DFT results

compound, symmetry, system, theory, remark, result, experiment
Sc₂FeZn₄Ge₂, I4/mmm, using the Sc₂FeAl₄Ge₂ cell parameters, PBEsol, -, single-crystal elastic constant C13 73.71 GPa; single-crystal elastic constant C33 145.7 GPa; single-crystal elastic constant C44 41.76 GPa; largest local spin magnetic moment μ_spin 2.146 Bohr magnetons; ν_VRH 0.296; longitudinal wave speed cL in a polycrystal 4.867 km s⁻¹, -
ZnTiF₆ (zinc hexafluorotitanate), P3̄1c, -, LDA, -, single-crystal elastic constant C13 61.96 GPa; single-crystal elastic constant C33 138.9 GPa; single-crystal elastic constant C44 51.73 GPa; ν_VRH 0.300; longitudinal wave speed cL in a polycrystal 5.437 km s⁻¹; isotropic aggregate VS 2.905 km s⁻¹, -
KZrTe₂, R3m, -, PBEsol, -, single-crystal elastic constant C13 26.46 GPa; single-crystal elastic constant C33 67.82 GPa; single-crystal elastic constant C44 24.11 GPa; ν_VRH 0.264; longitudinal wave speed cL in a polycrystal 3.540 km s⁻¹; isotropic aggregate VS 2.003 km s⁻¹, -
LiVSe₂, R3m, -, PBEsol, -, single-crystal elastic constant C13 33.32 GPa; single-crystal elastic constant C33 110.0 GPa; single-crystal elastic constant C44 41.05 GPa; ν_VRH 0.217; longitudinal wave speed cL in a polycrystal 4.957 km s⁻¹; isotropic aggregate VS 2.978 km s⁻¹, -
HfMn₂Sb₂, I4/mmm, -, r2SCAN, -, single-crystal elastic constant C13 56.67 GPa; single-crystal elastic constant C33 120.4 GPa; single-crystal elastic constant C44 26.19 GPa; largest local spin magnetic moment μ_spin 3.670 Bohr magnetons; ν_VRH 0.363, -
AlPGeS, P3m1, on the lattice of AlPSiS, r2SCAN+D3(BJ), -, single-crystal elastic constant C13 15.26 GPa; single-crystal elastic constant C33 38.10 GPa; single-crystal elastic constant C44 8.63 GPa; ν_VRH 0.263, -
La2Te2HF, P-6m2, -, BLYP, -, single-crystal elastic constant C13 30.82 GPa; single-crystal elastic constant C33 96.83 GPa; single-crystal elastic constant C44 35.18 GPa; ν_VRH 0.254; longitudinal wave speed cL in a polycrystal 4.105 km s⁻¹; isotropic aggregate VS 2.358 km s⁻¹, -
Sc₄TiCd₅, P4/mmm, -, PBEsol, -, single-crystal elastic constant C13 72.15 GPa; single-crystal elastic constant C33 98.41 GPa; single-crystal elastic constant C44 67.28 GPa; largest local spin magnetic moment μ_spin 0.395 Bohr magnetons; ν_VRH 0.309, -
Co₃Al₃Si, R3̄m, -, r2SCAN, -, single-crystal elastic constant C13 83.90 GPa; single-crystal elastic constant C33 327.9 GPa; single-crystal elastic constant C44 93.27 GPa; largest local spin magnetic moment μ_spin 0.497 Bohr magnetons; ν_VRH 0.250; longitudinal wave speed cL in a polycrystal 7.539 km s⁻¹, -
MnCo₅Ga₄, P4/mmm, -, r2SCAN, doubtful: the cell isn't fully relaxed, single-crystal elastic constant C13 139.8 GPa; single-crystal elastic constant C33 283.7 GPa; single-crystal elastic constant C44 125.6 GPa; largest local spin magnetic moment μ_spin 3.345 Bohr magnetons; ν_VRH 0.282; longitudinal wave speed cL in a polycrystal 5.796 km s⁻¹, -
VPt₄Se₈Te₂, P3m1, -, rVV10, -, single-crystal elastic constant C13 33.22 GPa; single-crystal elastic constant C33 41.89 GPa; single-crystal elastic constant C44 22.00 GPa; largest local spin magnetic moment μ_spin 1.560 Bohr magnetons; ν_VRH 0.288, -
Ti₂RuNiBi₂, I4̄2d, -, PBEsol, -, single-crystal elastic constant C13 94.21 GPa; single-crystal elastic constant C33 207.8 GPa; single-crystal elastic constant C44 46.00 GPa; ν_VRH 0.332; longitudinal wave speed cL in a polycrystal 4.500 km s⁻¹; isotropic aggregate VS 2.255 km s⁻¹, -
Gd₃Te₂F₄, I4/mmm, -, PBEsol, -, single-crystal elastic constant C13 49.67 GPa; single-crystal elastic constant C33 102.2 GPa; single-crystal elastic constant C44 17.95 GPa; largest local spin magnetic moment μ_spin 6.740 Bohr magnetons; ν_VRH 0.316; longitudinal wave speed cL in a polycrystal 3.837 km s⁻¹, -
TiNiGe, P6̄m2, -, PBEsol, -, single-crystal elastic constant C13 104.1 GPa; single-crystal elastic constant C33 217.1 GPa; single-crystal elastic constant C44 82.98 GPa; ν_VRH 0.286; longitudinal wave speed cL in a polycrystal 6.194 km s⁻¹; isotropic aggregate VS 3.392 km s⁻¹, -
Li₃YAs₂, P3̄m1, -, HSE06, -, single-crystal elastic constant C13 21.51 GPa; single-crystal elastic constant C33 126.4 GPa; single-crystal elastic constant C44 49.93 GPa; ν_VRH 0.171; longitudinal wave speed cL in a polycrystal 5.494 km s⁻¹; isotropic aggregate VS 3.460 km s⁻¹, -
InPbIO6, P312, -, r2SCAN, -, single-crystal elastic constant C13 57.28 GPa; single-crystal elastic constant C33 95.77 GPa; single-crystal elastic constant C44 37.47 GPa; ν_VRH 0.326; longitudinal wave speed cL in a polycrystal 4.641 km s⁻¹; isotropic aggregate VS 2.356 km s⁻¹, -
USbTe, P4/nmm, -, r2SCAN, -, single-crystal elastic constant C13 31.97 GPa; single-crystal elastic constant C33 108.0 GPa; single-crystal elastic constant C44 37.24 GPa; largest local spin magnetic moment μ_spin 2.642 Bohr magnetons; ν_VRH 0.233, "ordered moment = 1.93 μB (tetragonal P4/nmm, single crystal, for U, magnetization)"
Y2CoPt, P4/mmm, on the lattice of Y2CoNi, HSE06, -, single-crystal elastic constant C13 60.75 GPa; single-crystal elastic constant C33 167.7 GPa; single-crystal elastic constant C44 48.04 GPa; largest local spin magnetic moment μ_spin 1.652 Bohr magnetons; ν_VRH 0.280; longitudinal wave speed cL in a polycrystal 4.337 km s⁻¹, -
Mg3Cd3Se2Te4, P3m1, -, r2SCAN, -, single-crystal elastic constant C13 28.30 GPa; single-crystal elastic constant C33 68.98 GPa; single-crystal elastic constant C44 12.52 GPa; ν_VRH 0.344; longitudinal wave speed cL in a polycrystal 3.617 km s⁻¹; isotropic aggregate VS 1.764 km s⁻¹, -
SrLa₂HfO₆, R3̄, -, PBEsol, -, single-crystal elastic constant C13 39.96 GPa; single-crystal elastic constant C33 143.1 GPa; single-crystal elastic constant C44 43.59 GPa; ν_VRH 0.275; longitudinal wave speed cL in a polycrystal 4.988 km s⁻¹; isotropic aggregate VS 2.779 km s⁻¹, -
Xe (xenon), P6₃/mmc, -, r2SCAN+D3(BJ), -, single-crystal elastic constant C13 1.16 GPa; single-crystal elastic constant C33 6.34 GPa; single-crystal elastic constant C44 1.56 GPa; ν_VRH 0.240, -
NaRhSe₂, R3̄m, -, PBEsol, -, single-crystal elastic constant C13 37.12 GPa; single-crystal elastic constant C33 62.54 GPa; single-crystal elastic constant C44 22.71 GPa; ν_VRH 0.292; longitudinal wave speed cL in a polycrystal 4.040 km s⁻¹; isotropic aggregate VS 2.188 km s⁻¹, -
NaHTe, P4/nmm, -, BEEF-vdW, doubtful: it relaxed to a cell whose proportions differ from the given one's by over 8%, single-crystal elastic constant C13 1.92 GPa; single-crystal elastic constant C33 4.74 GPa; single-crystal elastic constant C44 1.26 GPa; median ħω of optical transitions 5.833 eV; ν_VRH 0.259, -
Mg₂CuScS₄, I4̄2m, -, PBEsol, -, single-crystal elastic constant C13 61.46 GPa; single-crystal elastic constant C33 82.75 GPa; single-crystal elastic constant C44 23.85 GPa; ν_VRH 0.389; longitudinal wave speed cL in a polycrystal 5.653 km s⁻¹; isotropic aggregate VS 2.411 km s⁻¹, -
TiCuAl₂, P4/mmm, -, r2SCAN, -, single-crystal elastic constant C13 101.5 GPa; single-crystal elastic constant C33 176.5 GPa; single-crystal elastic constant C44 119.1 GPa; ν_VRH 0.250; longitudinal wave speed cL in a polycrystal 7.009 km s⁻¹; isotropic aggregate VS 4.048 km s⁻¹, -
BeNi₂Si, P4/mmm, -, HSE12s, -, single-crystal elastic constant C13 173.7 GPa; single-crystal elastic constant C33 274.1 GPa; single-crystal elastic constant C44 120.4 GPa; ν_VRH 0.339, -
Zr₂CdAl, P4/mmm, -, SOGGA, -, single-crystal elastic constant C13 84.51 GPa; single-crystal elastic constant C33 140.3 GPa; single-crystal elastic constant C44 85.34 GPa; ν_VRH 0.306; longitudinal wave speed cL in a polycrystal 4.928 km s⁻¹; isotropic aggregate VS 2.604 km s⁻¹, -
Mn₇CuO₈, P4/mmm, -, r2SCAN, not the ground state, single-crystal elastic constant C13 140.3 GPa; single-crystal elastic constant C33 160.9 GPa; single-crystal elastic constant C44 63.70 GPa; largest local spin magnetic moment μ_spin 4.342 Bohr magnetons; ν_VRH 0.367; longitudinal wave speed cL in a polycrystal 6.382 km s⁻¹, -
MoNi₂Ga, P4/mmm, -, r2SCAN, -, single-crystal elastic constant C13 182.2 GPa; single-crystal elastic constant C33 262.0 GPa; single-crystal elastic constant C44 137.5 GPa; ν_VRH 0.317; longitudinal wave speed cL in a polycrystal 5.939 km s⁻¹; isotropic aggregate VS 3.076 km s⁻¹, -
MgLi₂PbS₄, I4̄2m, -, PBEsol+D3(BJ), -, single-crystal elastic constant C13 34.89 GPa; single-crystal elastic constant C33 44.01 GPa; single-crystal elastic constant C44 19.35 GPa; ν_VRH 0.352; longitudinal wave speed cL in a polycrystal 4.084 km s⁻¹; isotropic aggregate VS 1.954 km s⁻¹, -
Yb₂O₂S (ytterbium oxysulfide), P3̄m1, at 3 gigapascals, r2SCAN, -, single-crystal elastic constant C13 97.32 GPa; single-crystal elastic constant C33 251.8 GPa; single-crystal elastic constant C44 98.27 GPa; ν_VRH 0.273; longitudinal wave speed cL in a polycrystal 5.398 km s⁻¹; isotropic aggregate VS 3.018 km s⁻¹, -
UAsSe, I4/mmm, -, r2SCAN, -, single-crystal elastic constant C13 49.11 GPa; single-crystal elastic constant C33 135.1 GPa; single-crystal elastic constant C44 45.61 GPa; largest local spin magnetic moment μ_spin 2.384 Bohr magnetons; ν_VRH 0.246; longitudinal wave speed cL in a polycrystal 4.027 km s⁻¹, "UAsSe (ZrSiS type, P4/nmm): ordered moment = 1.5 μB (for U)"